Relaxed structures from a DFT study of Se on O's site in Y3Al5O12 (Ia-3d)

They can include metastable forms and reference structures, such as a clean host or a free molecule. Learned potentials proposed many of the starting structures, and made any amorphous part.

A periodic cell (Al20O47SeY12), relaxed in r2SCAN with forces of up to 0.20 eV/Å left:
80
Lattice="6.0052 6.0052 -6.0052 6.0052 6.0052 6.0052 6.0052 -6.0052 -6.0052" pbc="T T T"
Al 11.994 -0.012 -11.961
O 11.636 0.633 -10.239
Al 10.486 0.011 -9.064
Al 9.045 2.973 -9.001
O 13.24 2.406 -8.67
O 9.371 1.216 -8.418
Al 12.036 3.012 -7.535
O 8.413 3.385 -7.209
O 7.769 -0.36 -6.635
O 11.344 1.809 -6.463
O 6.608 -4.239 -6.4
O 12.625 4.237 -6.393
Al 11.923 -0.053 -6.241
Al 8.977 -1.502 -6.044
Y 9.003 1.491 -6.003
Al 9.011 4.501 -5.982
Y 15.01 4.494 -5.988
O 6.595 1.778 -5.633
O 10.207 -0.377 -5.506
O 7.806 5.646 -5.398
O 13.789 6.383 -5.401
O 8.401 -2.619 -4.806
O 14.557 2.686 -4.809
O 9.58 3.371 -4.771
Y 6.013 -3.003 -4.53
Al 5.994 2.985 -4.495
Y 11.844 3.248 -4.526
O 6.389 -0.603 -4.24
Se 12.637 0.757 -4.221
O 11.63 5.485 -4.211
O 8.641 1.2 -3.612
O 15.353 4.81 -3.608
O 9.383 7.238 -3.615
O 4.798 2.371 -3.358
O 7.224 3.587 -3.379
O 13.215 8.425 -3.368
Al 9.005 -2.994 -3.013
Y 4.551 -0.006 -3.032
Al 7.509 -0.009 -3.019
Al 8.985 2.997 -2.978
Y 7.52 6.002 -3.045
Al 10.493 6.037 -2.978
Y 13.508 6.022 -2.996
Y 10.458 -0.004 -2.881
O 4.832 -2.407 -2.665
O 13.207 3.609 -2.667
O 10.729 2.437 -2.592
O 8.615 -1.225 -2.391
O 9.379 4.792 -2.418
O 2.76 1.152 -2.222
O 5.618 5.35 -1.903
O 6.385 0.602 -1.8
O 11.63 6.616 -1.776
Y 6.005 2.967 -1.524
Al 12.007 2.986 -1.521
Y 11.97 8.976 -1.485
O 8.379 2.626 -1.212
O 3.594 3.379 -1.235
O 9.617 8.64 -1.24
O 7.814 6.371 -0.784
O 4.249 -0.409 -0.567
O 10.215 0.369 -0.585
O 11.411 4.211 -0.38
Al 6.019 0.033 -0.017
Y 3.055 1.516 0.032
Al 8.995 1.505 0.001
Y 8.981 4.508 -0.006
Al 11.998 5.994 -0.012
Al 8.986 7.499 -0.029
O 6.605 4.2 0.283
O 5.405 1.803 0.359
O 11.374 10.216 0.427
O 10.195 6.351 0.593
O 9.609 2.631 1.204
Al 6.01 3.038 1.488
O 8.726 4.72 2.496
O 4.786 3.632 2.62
Al 9.01 9.003 2.997
Al 7.706 5.791 3.424
O 6.349 5.281 4.366

A periodic cell (Al20O47SeY12, charge +2), relaxed in r2SCAN with forces of up to 0.26 eV/Å left:
80
Lattice="6.0052 6.0052 -6.0052 6.0052 6.0052 6.0052 6.0052 -6.0052 -6.0052" pbc="T T T"
O 11.61 0.604 -10.257
Al 10.459 -0.031 -9.093
Al 9.055 2.966 -9.02
O 13.245 2.408 -8.657
O 9.363 1.19 -8.431
Al 12.047 3.02 -7.523
O 8.387 3.446 -7.241
O 7.817 -0.351 -6.612
O 6.595 -4.245 -6.399
O 11.365 1.829 -6.415
O 12.664 4.23 -6.361
Al 11.957 -0.016 -6.26
Al 9.03 -1.46 -5.966
Al 6.019 -0.023 -6.019
Y 8.984 1.515 -6.022
Al 9.005 4.518 -5.984
Y 15.006 4.536 -6.001
Al 17.977 6.015 -5.988
O 6.597 1.788 -5.639
O 7.788 5.663 -5.456
O 10.284 -0.311 -5.383
O 13.791 6.382 -5.388
O 8.417 -2.598 -4.774
O 9.524 3.375 -4.772
O 14.217 2.228 -4.732
Y 6.013 -3.005 -4.53
Al 5.976 2.998 -4.511
Y 11.722 3.308 -4.516
O 6.396 -0.607 -4.242
Se 12.946 0.952 -4.242
O 11.617 5.497 -4.209
O 15.32 4.721 -3.661
O 8.627 1.208 -3.62
O 9.367 7.239 -3.578
O 4.726 2.405 -3.402
O 7.191 3.592 -3.375
O 13.224 8.425 -3.371
Y 7.494 5.977 -3.084
Al 8.992 -2.985 -3.006
Y 4.577 -0.009 -3.049
Al 7.501 0.005 -3.018
Al 8.953 2.986 -2.974
Al 10.484 6.034 -2.965
Y 13.489 6.024 -2.994
Y 10.439 0 -2.944
Al 3.004 2.997 -2.859
O 4.831 -2.413 -2.652
O 13.206 3.582 -2.679
O 10.73 2.392 -2.624
O 8.639 -1.191 -2.382
O 9.381 4.772 -2.426
O 2.792 1.166 -2.166
O 5.584 5.356 -1.896
O 6.377 0.615 -1.802
O 11.629 6.624 -1.77
Y 5.99 2.99 -1.513
Al 11.998 2.969 -1.523
Y 11.982 8.981 -1.501
O 8.359 2.628 -1.208
O 3.625 3.42 -1.173
O 9.59 8.679 -1.173
O 7.802 6.33 -0.816
O 4.264 -0.419 -0.552
O 10.178 0.351 -0.614
O 11.422 4.208 -0.395
Al 9.033 7.397 -0.153
Al 6.025 0.05 -0.018
Al 8.984 1.506 0
Y 9.009 4.469 -0.011
Y 3.082 1.534 0.086
O 6.586 4.267 0.341
O 5.418 1.817 0.364
O 11.377 10.227 0.379
O 10.215 6.333 0.569
O 9.619 2.624 1.198
Al 6.011 3.044 1.501
O 8.744 4.731 2.48
O 4.776 3.628 2.636
Al 7.802 5.747 3.531
O 6.296 5.346 4.244

A periodic cell (Al20O47SeY12, charge -1, atomic moments summing to 0.7 μB), relaxed in r2SCAN with forces of up to 0.22 eV/Å left:
80
Lattice="6.0052 6.0052 -6.0052 6.0052 6.0052 6.0052 6.0052 -6.0052 -6.0052" pbc="T T T"
Al 11.995 -0.006 -11.961
O 11.639 0.639 -10.236
Al 10.486 0.014 -9.066
Al 9.042 2.973 -8.997
O 13.236 2.398 -8.676
O 9.377 1.221 -8.424
Al 12.038 3.01 -7.538
O 8.423 3.398 -7.211
O 7.765 -0.367 -6.63
O 11.353 1.796 -6.482
O 6.617 -4.23 -6.393
O 12.615 4.237 -6.402
Al 11.917 -0.056 -6.244
Al 8.973 -1.505 -6.046
Y 9.012 1.494 -5.987
Al 9.011 4.509 -5.981
Y 15.033 4.496 -6.019
O 6.584 1.776 -5.621
O 10.21 -0.395 -5.515
O 7.808 5.652 -5.389
O 13.787 6.388 -5.409
O 8.396 -2.622 -4.81
O 14.562 2.689 -4.808
O 9.574 3.391 -4.763
Y 6.012 -3 -4.529
Al 5.997 2.987 -4.491
Y 11.852 3.228 -4.524
O 6.384 -0.602 -4.242
Se 12.648 0.74 -4.226
O 11.621 5.489 -4.214
O 8.622 1.208 -3.601
O 15.357 4.812 -3.599
O 9.377 7.232 -3.622
O 4.799 2.374 -3.355
O 7.224 3.589 -3.373
O 13.221 8.431 -3.383
Al 9.003 -3 -3.015
Y 4.553 -0.005 -3.032
Al 7.504 -0.009 -3.019
Al 8.99 2.994 -2.977
Al 15.015 3.007 -3.012
Y 7.518 6 -3.045
Al 10.489 6.033 -2.979
Y 13.504 6.027 -2.995
Y 10.463 -0.025 -2.883
O 4.833 -2.406 -2.667
O 13.213 3.605 -2.653
O 10.727 2.452 -2.574
O 8.589 -1.24 -2.402
O 9.373 4.794 -2.41
O 2.767 1.157 -2.226
O 5.617 5.345 -1.908
O 6.38 0.601 -1.8
O 11.619 6.607 -1.774
Y 6.008 2.964 -1.525
Al 12.008 2.99 -1.514
Y 11.959 8.998 -1.486
O 8.375 2.63 -1.207
O 3.596 3.375 -1.235
O 9.599 8.611 -1.248
O 7.809 6.364 -0.785
O 4.247 -0.402 -0.57
O 10.227 0.395 -0.571
O 11.41 4.214 -0.373
Al 6.021 0.024 -0.014
Y 3.053 1.516 0.03
Al 8.996 1.509 0.004
Y 8.982 4.508 -0.005
Al 11.999 6.001 -0.015
Al 8.974 7.494 -0.022
O 6.605 4.196 0.28
O 5.407 1.799 0.353
O 11.383 10.229 0.45
O 10.191 6.35 0.596
O 9.609 2.636 1.207
Al 6.01 3.032 1.483
O 8.737 4.719 2.492
O 4.775 3.609 2.596
Al 7.719 5.794 3.418
O 6.381 5.295 4.378

A periodic cell (Al20O47SeY12, charge +1, atomic moments summing to 0.8 μB), relaxed in r2SCAN with forces of up to 0.37 eV/Å left:
80
Lattice="6.0052 6.0052 -6.0052 6.0052 6.0052 6.0052 6.0052 -6.0052 -6.0052" pbc="T T T"
Al 11.976 -0.005 -11.976
O 11.624 0.618 -10.246
Al 10.472 -0.01 -9.078
Al 9.048 2.968 -9.013
O 13.242 2.408 -8.663
O 9.366 1.202 -8.421
Al 12.037 3.015 -7.53
O 8.4 3.416 -7.225
O 7.797 -0.355 -6.62
O 6.597 -4.245 -6.401
O 11.351 1.82 -6.436
O 12.634 4.236 -6.381
Al 11.942 -0.032 -6.249
Al 9.007 -1.483 -6.006
Y 8.994 1.502 -6.01
Al 9.006 4.51 -5.982
Y 14.998 4.493 -5.982
O 6.601 1.782 -5.633
O 10.249 -0.346 -5.431
O 7.792 5.653 -5.427
O 13.788 6.376 -5.395
O 8.411 -2.609 -4.79
O 14.429 2.535 -4.773
O 9.551 3.374 -4.77
Y 6.012 -3.005 -4.532
Al 5.989 2.989 -4.499
Y 11.778 3.288 -4.516
O 6.393 -0.607 -4.239
Se 12.749 0.851 -4.216
O 11.621 5.495 -4.211
O 8.636 1.202 -3.613
O 15.339 4.769 -3.637
O 9.375 7.238 -3.599
O 4.771 2.385 -3.372
O 7.21 3.592 -3.375
O 13.218 8.422 -3.369
Y 7.51 5.991 -3.061
Al 9.001 -2.991 -3.01
Y 4.562 -0.006 -3.042
Al 7.505 -0.004 -3.015
Al 2.995 2.991 -2.958
Al 8.969 2.99 -2.973
Al 10.488 6.038 -2.968
Y 13.499 6.019 -2.992
Y 10.451 -0.007 -2.919
O 4.828 -2.412 -2.661
O 13.197 3.607 -2.668
O 10.728 2.41 -2.607
O 8.632 -1.208 -2.386
O 9.38 4.783 -2.417
O 2.768 1.155 -2.199
O 5.601 5.357 -1.897
O 6.38 0.609 -1.801
O 11.633 6.616 -1.771
Y 5.994 2.981 -1.521
Al 12 2.979 -1.519
Y 11.971 8.972 -1.489
O 8.369 2.626 -1.208
O 3.602 3.398 -1.213
O 9.611 8.654 -1.217
O 7.808 6.361 -0.783
O 4.252 -0.411 -0.56
O 10.193 0.349 -0.601
O 11.414 4.21 -0.383
Al 9.013 7.462 -0.074
Al 6.02 0.044 -0.019
Al 8.989 1.498 -0.001
Y 8.998 4.49 -0.01
Al 12.013 5.988 -0.01
Y 3.062 1.527 0.055
O 6.595 4.236 0.312
O 5.41 1.813 0.359
O 11.371 10.214 0.408
O 10.208 6.344 0.584
O 9.612 2.623 1.2
Al 6.012 3.04 1.493
O 8.731 4.724 2.483
O 4.785 3.635 2.625
Al 7.75 5.761 3.48
O 6.314 5.304 4.31

A periodic cell (Al20O47SeY12, charge +3, atomic moments summing to 0.8 μB), relaxed in r2SCAN with forces of up to 0.18 eV/Å left:
80
Lattice="6.0052 6.0052 -6.0052 6.0052 6.0052 6.0052 6.0052 -6.0052 -6.0052" pbc="T T T"
O 11.617 0.619 -10.246
Al 10.458 0.004 -9.077
Al 9 -2.923 -8.989
O 13.19 2.43 -8.689
O 9.38 1.235 -8.378
Al 12.002 3.014 -7.527
O 8.426 3.627 -7.235
O 7.804 -0.336 -6.622
O 12.595 4.261 -6.418
O 6.569 -4.243 -6.349
O 11.513 1.769 -6.309
Al 9.02 -1.46 -6.017
Y 8.973 1.506 -5.997
Y 14.962 4.53 -6.031
Al 9.19 4.513 -5.856
O 6.609 1.804 -5.668
O 7.821 5.639 -5.706
O 10.285 -0.324 -5.435
O 13.759 6.41 -5.384
O 8.395 -2.571 -4.799
O 14.322 2.637 -4.8
O 9.667 3.308 -4.766
Y 5.991 -2.967 -4.541
Al 5.971 2.998 -4.521
Y 11.984 3.201 -4.496
O 6.365 -0.599 -4.248
O 11.614 5.426 -4.242
O 8.645 1.192 -3.659
O 15.314 4.815 -3.638
O 9.336 7.207 -3.638
O 4.727 2.39 -3.387
O 7.227 3.602 -3.436
O 13.215 8.437 -3.317
Y 4.546 0.06 -3.062
Y 7.485 5.999 -3.075
Al 8.964 -2.98 -3.022
Al 7.511 -0.004 -3.036
Y 10.505 -0.034 -3.006
Al 9.006 2.94 -3.024
Al 10.492 6.024 -3.015
Y 13.477 6.038 -2.996
Al 15.015 8.941 -3.018
O 10.848 2.305 -2.697
O 4.733 -2.382 -2.646
O 13.228 3.593 -2.629
O 9.389 4.753 -2.486
O 8.65 -1.195 -2.405
O 2.639 1.059 -2.138
O 5.589 5.336 -1.918
O 6.371 0.636 -1.839
O 11.611 6.612 -1.799
Al 1.88 -0.578 -1.685
Al 12.019 2.94 -1.517
Y 6.013 2.976 -1.545
Y 11.835 8.95 -1.491
O 8.396 2.627 -1.27
O 3.611 3.402 -1.224
O 9.557 8.641 -1.231
O 7.783 6.367 -0.845
O 4.263 -0.349 -0.593
O 10.137 0.403 -0.595
O 11.402 4.208 -0.433
Al 5.945 5.944 -0.285
Y 9.082 4.515 -0.214
Al 11.838 0.028 0.024
Al 6.027 0.052 -0.038
Al 8.947 1.539 0.005
Al 12.014 5.997 -0.029
Al 8.956 7.483 -0.039
Y 3.085 1.602 0.081
O 6.626 4.265 0.331
O 5.434 1.83 0.351
O 11.316 10.223 0.41
O 10.218 6.364 0.556
O 9.525 2.731 1.198
Al 6.029 3.039 1.497
Se 7.505 6.347 1.888
O 4.759 3.6 2.589
O 8.409 4.877 2.627
O 6.172 5.304 4.302

A periodic cell (Al20O47SeY12, charge +6), relaxed in r2SCAN with forces of up to 0.17 eV/Å left:
80
Lattice="6.0052 6.0052 -6.0052 6.0052 6.0052 6.0052 6.0052 -6.0052 -6.0052" pbc="T T T"
O 11.636 0.635 -10.228
Al 10.454 0.038 -9.079
Al 14.928 3 -8.988
O 13.179 2.388 -8.651
O 9.354 1.237 -8.397
Al 11.966 3.005 -7.533
O 8.458 3.498 -7.064
O 7.803 -0.329 -6.63
O 12.558 4.296 -6.461
O 6.683 -4.239 -6.319
O 11.454 1.788 -6.294
Al 11.908 -0.043 -6.249
Y 14.993 4.538 -6.057
Al 8.996 -1.465 -6.018
Y 8.972 1.497 -5.996
O 7.802 5.593 -5.683
O 6.554 1.782 -5.641
Al 9.208 4.48 -5.635
O 10.26 -0.336 -5.388
O 13.776 6.406 -5.445
O 8.401 -2.56 -4.767
O 14.256 2.472 -4.707
Al 5.909 3.054 -4.59
O 9.709 3.245 -4.573
Y 12.012 3.279 -4.592
Y 5.984 -2.954 -4.523
O 11.471 5.465 -4.36
O 6.363 -0.608 -4.271
O 15.356 4.851 -3.742
O 8.642 1.214 -3.561
O 9.308 7.211 -3.607
O 7.104 3.681 -3.46
O 4.679 2.451 -3.438
O 13.228 8.485 -3.328
Y 4.562 0.103 -3.199
Y 13.489 6.094 -3.055
Y 10.342 -0.19 -3.039
Al 7.452 0.008 -3.013
Al 8.707 3.017 -3.031
Al 15.01 3.192 -3.044
Al 10.453 6 -3.011
Y 7.445 6.073 -2.953
O 11.784 1.701 -2.924
O 4.744 -2.406 -2.671
O 13.24 3.788 -2.69
O 9.326 4.745 -2.46
O 8.553 -1.218 -2.369
O 2.409 1.198 -2.36
O 6.294 0.671 -1.851
O 5.538 5.363 -1.876
O 11.612 6.583 -1.833
Al 2.266 -0.813 -1.577
Y 5.91 3.025 -1.53
Al 12.242 2.954 -1.51
Y 11.867 8.837 -1.518
O 8.378 2.633 -1.284
O 3.538 3.363 -1.243
O 9.538 8.633 -1.194
O 3.997 -0.374 -0.776
O 10.238 0.421 -0.692
O 7.713 6.353 -0.626
O 11.412 4.149 -0.498
Al 6.037 0.095 -0.083
Y 9.018 4.494 -0.119
Al 12.016 5.968 -0.062
Al 8.988 1.524 -0.049
Al 8.939 7.477 -0.023
Al 11.919 0.09 0.083
Y 3.052 1.605 0.167
O 11.403 10.284 0.211
O 5.392 1.834 0.351
O 6.569 4.316 0.4
O 10.181 6.335 0.537
O 9.554 2.687 1.166
Al 6.006 3.054 1.507
O 4.735 3.586 2.648
O 8.622 4.937 2.65
Se 7.197 6.555 2.612
Al 9.05 2.934 2.932
O 6.53 5.471 3.927

A periodic cell (Al20O47SeY12, charge +5, atomic moments summing to 0.8 μB), relaxed in r2SCAN with forces of up to 0.22 eV/Å left:
80
Lattice="6.0052 6.0052 -6.0052 6.0052 6.0052 6.0052 6.0052 -6.0052 -6.0052" pbc="T T T"
O 11.646 0.603 -10.267
Al 10.463 0.001 -9.112
Al 9.023 -2.848 -8.958
Al 9.046 2.908 -9.037
O 13.205 2.39 -8.648
O 9.38 1.211 -8.4
Al 12.008 2.993 -7.509
O 8.453 3.586 -7.23
O 7.799 -0.343 -6.64
O 6.625 -4.238 -6.379
O 12.587 4.255 -6.396
Al 11.885 -0.062 -6.285
O 11.488 1.763 -6.283
Y 14.976 4.569 -6.053
Al 8.995 -1.466 -6.006
Y 8.949 1.502 -5.993
Al 9.227 4.522 -5.859
O 7.838 5.634 -5.761
O 6.585 1.792 -5.661
O 10.258 -0.331 -5.419
O 13.762 6.409 -5.383
O 8.383 -2.568 -4.775
O 9.653 3.324 -4.752
O 14.259 2.357 -4.716
Y 6.014 -2.995 -4.528
Al 5.964 3.01 -4.526
Y 11.914 3.221 -4.493
O 11.547 5.448 -4.292
O 6.383 -0.606 -4.245
O 8.642 1.203 -3.657
O 15.315 4.802 -3.695
O 9.311 7.206 -3.628
O 4.708 2.403 -3.377
O 7.213 3.615 -3.429
O 13.232 8.467 -3.32
Y 4.642 0.019 -3.063
Al 8.953 -2.969 -3.012
Al 7.522 0.007 -3.034
Y 10.465 -0.048 -3.006
Al 8.983 2.945 -3.017
Y 7.468 5.992 -3.039
Al 10.473 6.023 -3.016
Y 13.464 6.065 -3.015
O 10.857 2.299 -2.691
O 13.227 3.627 -2.674
O 4.759 -2.399 -2.642
O 9.368 4.764 -2.457
O 8.636 -1.191 -2.387
O 5.569 5.334 -1.916
O 6.389 0.644 -1.829
O 11.591 6.61 -1.801
Al 1.916 -0.701 -1.661
Y 6.02 2.991 -1.529
Al 12.037 2.956 -1.528
Y 11.852 8.939 -1.501
O 8.381 2.629 -1.26
O 3.569 3.357 -1.208
O 9.558 8.674 -1.218
O 4.186 -0.288 -0.719
O 7.754 6.347 -0.662
O 10.144 0.397 -0.61
O 11.416 4.202 -0.422
Y 9.1 4.469 -0.19
Al 9.029 7.458 -0.128
Al 11.865 0.039 -0.01
Al 6.035 0.077 -0.046
Al 8.951 1.535 0.002
Al 12.033 5.983 -0.035
Y 3.069 1.609 0.158
O 5.432 1.848 0.357
O 6.609 4.351 0.416
O 11.336 10.234 0.368
O 10.204 6.349 0.579
O 9.557 2.709 1.194
Al 6.023 3.066 1.513
Se 7.718 6.548 2.033
O 4.739 3.59 2.608
O 8.502 4.918 2.615
O 8.441 7.092 3.567
O 6.217 5.345 4.214

A periodic cell (Al20O47SeY12, charge +4), relaxed in r2SCAN with forces of up to 0.25 eV/Å left:
80
Lattice="6.0052 6.0052 -6.0052 6.0052 6.0052 6.0052 6.0052 -6.0052 -6.0052" pbc="T T T"
O 11.608 0.659 -10.234
Al 10.46 0.034 -9.08
Al 9.098 2.917 -9.073
Al 9.032 -2.822 -8.882
O 13.257 2.419 -8.593
O 9.362 1.219 -8.353
Al 12.052 3.001 -7.453
O 8.277 3.551 -7.185
O 7.818 -0.341 -6.606
O 6.671 -4.204 -6.363
O 12.557 4.314 -6.359
Al 11.921 -0.072 -6.271
O 11.535 1.774 -6.219
Al 5.981 -5.949 -5.972
Al 9.019 -1.455 -5.958
Al 6.025 -0.015 -6.024
Y 8.959 1.51 -5.963
Y 15.05 4.552 -6.02
Al 8.943 4.53 -5.83
O 6.596 1.794 -5.622
O 10.281 -0.31 -5.385
O 13.864 6.41 -5.37
O 7.748 5.675 -5.301
O 14.232 2.427 -4.839
O 9.589 3.375 -4.756
O 8.408 -2.55 -4.728
Y 6.023 -2.976 -4.476
Al 5.974 3.024 -4.505
Y 11.804 3.303 -4.462
O 11.548 5.533 -4.295
O 6.398 -0.585 -4.22
O 15.33 4.808 -3.66
O 8.652 1.217 -3.598
O 9.356 7.268 -3.571
O 4.692 2.446 -3.379
O 7.201 3.584 -3.367
O 13.243 8.432 -3.362
Y 4.589 0.063 -3.154
Al 8.993 -2.948 -2.974
Al 7.517 0.016 -2.988
Y 7.476 5.998 -3.026
Al 10.474 6.049 -2.976
Y 13.482 6.08 -2.982
Y 10.504 0.007 -2.948
Al 8.977 2.99 -2.946
O 13.219 3.663 -2.661
O 4.81 -2.483 -2.574
O 10.784 2.399 -2.608
O 9.376 4.794 -2.415
O 8.661 -1.163 -2.338
Al 2.131 -0.747 -2.003
O 5.553 5.344 -1.897
O 6.339 0.62 -1.786
O 11.631 6.623 -1.786
Y 6.011 2.99 -1.507
Al 12.029 3.003 -1.485
Y 11.94 8.962 -1.492
O 8.371 2.642 -1.193
O 3.572 3.355 -1.154
O 9.61 8.69 -1.193
O 3.69 -0.31 -0.965
O 7.751 6.33 -0.711
O 10.237 0.372 -0.629
O 11.419 4.226 -0.362
Al 9.021 7.429 -0.178
Al 6.181 0.122 0.01
Al 9.051 1.523 -0.019
Y 9.015 4.485 0.019
Y 3.01 1.573 0.201
O 5.413 1.801 0.365
O 6.567 4.297 0.375
O 11.391 10.253 0.362
O 10.211 6.379 0.556
O 9.664 2.617 1.197
Al 6.013 3.048 1.514
Se 7.378 7.045 2.008
O 8.781 4.702 2.476
O 4.785 3.642 2.645
O 8.45 7.181 3.417
O 6.417 5.448 4.192

A periodic cell (Al20O47SeY12, charge +3, atomic moments summing to 0.8 μB), relaxed in r2SCAN with forces of up to 0.15 eV/Å left:
80
Lattice="6.0052 6.0052 -6.0052 6.0052 6.0052 6.0052 6.0052 -6.0052 -6.0052" pbc="T T T"
O 11.629 0.646 -10.269
Al 10.473 0.063 -9.098
O 13.24 2.396 -8.657
O 9.372 1.247 -8.365
Al 12.057 2.982 -7.496
O 8.359 3.655 -7.286
O 7.802 -0.321 -6.631
O 6.612 -4.224 -6.414
O 12.571 4.279 -6.405
O 11.522 1.769 -6.253
Y 14.967 4.549 -6.056
Al 9.004 -1.461 -6.032
Y 8.972 1.522 -5.995
Al 9.048 4.591 -5.925
O 6.606 1.809 -5.651
O 10.269 -0.32 -5.438
O 7.77 5.678 -5.437
O 13.762 6.417 -5.434
O 8.392 -2.565 -4.801
O 14.445 2.637 -4.792
O 9.586 3.39 -4.815
Y 6.018 -2.989 -4.529
Al 5.964 3.013 -4.511
Y 11.84 3.303 -4.496
O 11.575 5.515 -4.27
O 6.368 -0.586 -4.249
O 15.324 4.891 -3.685
O 8.641 1.222 -3.649
O 9.349 7.253 -3.643
O 4.706 2.416 -3.369
O 7.201 3.599 -3.4
O 13.221 8.477 -3.351
Al 3.117 -3.093 -3.109
Y 4.559 0.044 -3.125
Y 7.492 6.002 -3.072
Al 8.974 -2.971 -3.031
Al 7.502 0.022 -3.039
Y 10.462 -0.003 -2.971
Al 8.971 3.006 -2.997
Al 15.028 3.224 -3.032
Al 10.466 6.053 -3.006
Y 13.469 6.101 -3.036
O 13.209 3.674 -2.676
O 4.824 -2.478 -2.62
O 10.755 2.428 -2.645
O 8.626 -1.182 -2.406
O 9.362 4.804 -2.445
O 5.571 5.365 -1.924
O 6.359 0.649 -1.845
O 11.614 6.624 -1.802
Y 6.003 2.989 -1.53
Al 12.006 3.006 -1.523
Y 11.836 8.932 -1.484
O 3.534 3.362 -1.254
O 8.362 2.658 -1.236
O 9.562 8.657 -1.245
O 4.15 -0.272 -0.697
O 10.186 0.369 -0.654
O 7.761 6.36 -0.709
O 11.406 4.231 -0.394
Al 5.941 5.934 -0.282
Al 5.996 0.088 -0.065
Al 8.984 1.51 -0.056
Al 8.983 7.489 -0.074
Al 11.945 0.018 0.004
Y 9.024 4.501 -0.03
Al 12.012 5.999 -0.034
Y 2.991 1.572 0.092
O 5.394 1.847 0.341
O 6.574 4.292 0.343
O 11.331 10.224 0.385
O 10.209 6.396 0.561
O 9.654 2.578 1.156
Al 5.997 3.056 1.488
Se 7.16 6.937 2.099
O 8.804 4.657 2.365
O 4.753 3.634 2.604
O 8.362 6.954 3.502
Al 7.878 5.127 3.754
O 6.246 5.294 4.247

A periodic cell (Al20O47SeY12, charge +2), relaxed in r2SCAN with forces of up to 0.28 eV/Å left:
80
Lattice="6.0052 6.0052 -6.0052 6.0052 6.0052 6.0052 6.0052 -6.0052 -6.0052" pbc="T T T"
O 11.636 0.659 -10.251
Al 10.482 0.08 -9.076
O 13.237 2.405 -8.673
O 9.379 1.268 -8.352
Al 12.056 2.992 -7.509
O 8.366 3.681 -7.32
O 7.807 -0.319 -6.624
O 6.609 -4.226 -6.414
O 12.564 4.281 -6.413
O 11.507 1.768 -6.297
Y 14.974 4.558 -6.061
Al 9.015 -1.465 -6.043
Y 8.992 1.527 -5.994
Al 17.949 6.003 -5.969
Al 9.05 4.591 -5.947
O 6.609 1.809 -5.648
O 10.279 -0.324 -5.452
O 7.775 5.669 -5.421
O 13.758 6.426 -5.43
O 8.396 -2.567 -4.813
O 14.522 2.786 -4.828
O 9.603 3.393 -4.832
Y 6.014 -2.984 -4.538
Al 5.962 2.998 -4.495
Y 11.903 3.248 -4.503
O 6.36 -0.58 -4.251
O 11.596 5.496 -4.263
O 9.358 7.251 -3.658
O 8.646 1.221 -3.649
O 15.326 4.928 -3.643
O 7.207 3.589 -3.398
O 4.72 2.396 -3.349
O 13.217 8.482 -3.347
Al 3.117 -3.079 -3.099
Y 4.536 0.04 -3.108
Al 15.026 3.221 -3.078
Y 7.505 6.006 -3.066
Al 8.98 -2.971 -3.036
Al 7.502 0.021 -3.04
Al 8.983 3.009 -3.005
Al 10.472 6.046 -3.015
Y 13.478 6.103 -3.028
Y 10.494 0.011 -2.932
O 13.213 3.667 -2.667
O 4.83 -2.46 -2.632
O 10.751 2.443 -2.645
O 9.363 4.804 -2.456
O 8.621 -1.189 -2.411
O 5.583 5.361 -1.922
O 6.364 0.648 -1.84
O 11.614 6.611 -1.803
Y 6.008 2.983 -1.526
Al 12.005 3.006 -1.528
Y 11.809 8.918 -1.466
O 3.527 3.353 -1.269
O 9.552 8.641 -1.257
O 8.369 2.66 -1.236
O 4.165 -0.262 -0.68
O 7.773 6.37 -0.746
O 10.198 0.389 -0.636
O 11.405 4.235 -0.393
Al 5.964 5.94 -0.284
Al 5.993 0.083 -0.057
Al 8.984 1.515 -0.051
Y 9.021 4.518 -0.037
Al 12.007 6.004 -0.032
Al 8.937 7.528 -0.012
Y 2.976 1.566 0.067
O 5.394 1.847 0.345
O 6.585 4.277 0.325
O 11.306 10.213 0.436
O 10.196 6.412 0.569
O 9.653 2.578 1.163
Al 5.999 3.059 1.487
Se 7.037 6.821 2.093
O 8.812 4.646 2.339
O 4.757 3.633 2.602
O 8.336 6.923 3.489
Al 7.787 5.127 3.672
O 6.211 5.213 4.355
